Computed values

r²SCAN predicts that monoclinic SrCa(O$_{2}$)$_{2}$ in C2, #5 has a K$_{0}$ of 92 GPa.
r²SCAN gives monoclinic Ag$_{3}$HgRu$_{4}$O$_{12}$ (silver mercury ruthenium oxide) in C2/m, #12 a K$_{0}$ of 109 GPa.
r²SCAN gives rhombohedral AgCuO$_{2}$ (silver copper oxide) in R-3m, #166 a K$_{0}$ of 151 GPa. When AgCuO2 (C2/m) is measured, the bulk modulus is 118.2 GPa (high-pressure X-ray powder diffraction to 36 GPa).
r²SCAN gives monoclinic GaVO$_{4}$ (gallium vanadium oxide) in C2/m, #12 a K$_{0}$ of 158 GPa.
r²SCAN gives ScAl2N3 in Immm a K$_{0}$ of 244 GPa.
r²SCAN+rVV10 predicts that monoclinic CuCrO$_{4}$ (copper chromium oxide) in P2$_{1}$/c, #14 has a K$_{0}$ of 66 GPa.
r²SCAN predicts that MnNi3Sn2 in P-3m1 has a K$_{0}$ of 140 GPa.
r²SCAN+rVV10 gives Mo2O5(TeO3) in P-1 a K$_{0}$ of 57 GPa.
r²SCAN predicts that orthorhombic Zr$_{4}$ON$_{3}$ in Cmmm, #65 has a K$_{0}$ of 239 GPa.
r²SCAN predicts that trigonal PbScHf$_{3}$Ta$_{2}$Sb$_{3}$S$_{18}$ in P321, #150 has a K$_{0}$ of 28 GPa.
r²SCAN predicts that LaCu3Ni4O12 in Im-3 has a K$_{0}$ of 217 GPa.
r²SCAN predicts that tetragonal LiScTiO$_{4}$ (lithium scandium titanium oxide) in P4$_{1}$22, #91 has a K$_{0}$ of 130 GPa.